Computed values

With GGA-PBEsol, we obtain for hexagonal CrSn2 intermetallic (No. 180) (-0.75% (0001) biaxial strain) a cell volume per atom of 19 A^3/atom. Experiment gives unstrained CrSn2 (Fddd) a volume of 19.60 Å³/atom (diffraction).

Calculations on MnBr2 (P4/nbm) with GGA-PBEsol yield a magnetic moment of 0.0 μB/atom.